DFT results

DFT (r2SCAN) predicts that Pt3Ba (R-3m) (-3% uniaxial strain along [11-20]) (remark: without LO-TO splitting) has a top optical phonon of 189 cm⁻¹. HSEsol predicts that Sc6Al2NO (Fm-3m) (remark: without LO-TO splitting) has a top optical phonon of 546 cm⁻¹. hybrid DFT (HSE06) gives Sn2La (Fd-3m) (remark: without LO-TO splitting) a top optical phonon of 153 cm⁻¹. DFT (r2SCAN) predicts that zinc-blende indium antimonide (F-43m) (+3.6% uniaxial strain along [110]) (remark: without LO-TO splitting) has a top optical phonon of 173 cm⁻¹. As measured, unstrained InSb (F-43m) has a highest zone-centre phonon of 184.8 cm⁻¹. DFT (r2SCAN) gives PdRhBa2 (R3m) (+2.25% uniaxial strain along [1-100]) (remark: without LO-TO splitting) a top optical phonon of 204 cm⁻¹. hybrid DFT (HSE06) gives PtRh2V3 (P4/mmm) (remark: without LO-TO splitting) a top optical phonon of 289 cm⁻¹. r2SCAN+D3(BJ) predicts that BiSbAs2 (R3m) (-1% uniaxial strain along [1-100]) (remark: without LO-TO splitting) has a top optical phonon of 221 cm⁻¹. r2SCAN+D3(BJ) gives PbAl2Br6 (R3) (on the lattice of Ga2PbBr6) (remark: without LO-TO splitting) a top optical phonon of 482 cm⁻¹. r2SCAN+rVV10 predicts that SnPtO (P3m1) (remark: without LO-TO splitting) has a top optical phonon of 394 cm⁻¹. DFT (r2SCAN) gives MgNi2Ga (P4/mmm) (remark: without LO-TO splitting) a top optical phonon of 352 cm⁻¹. PBEsol+D3(BJ) gives B4 magnesium selenide (remark: without LO-TO splitting) a top optical phonon of 301 cm⁻¹. DFT (LDA) predicts that BaSrPCl (P3m1) (remark: without LO-TO splitting) has a top optical phonon of 247 cm⁻¹. DFT (LDA) gives delafossite silver indium oxide (R-3m) (remark: without LO-TO splitting) a top optical phonon of 627 cm⁻¹. Experimentally, it has a highest zone-centre phonon of 614 cm⁻¹ (3-layer polytype, powder, Raman). DFT-PBEsol gives Ga2B2P3Sb (R3m) (on the lattice of Al2B2P3Sb) (remark: without LO-TO splitting) a top optical phonon of 731 cm⁻¹. DFT-PBEsol gives ZnB2GeO6 (R-3) (remark: without LO-TO splitting) a top optical phonon of 1233 cm⁻¹. DFT-PBEsol predicts that alpha-strontium metasilicate (+1.2% biaxial strain in the (001) plane) (remark: without LO-TO splitting) has a top optical phonon of 1118 cm⁻¹.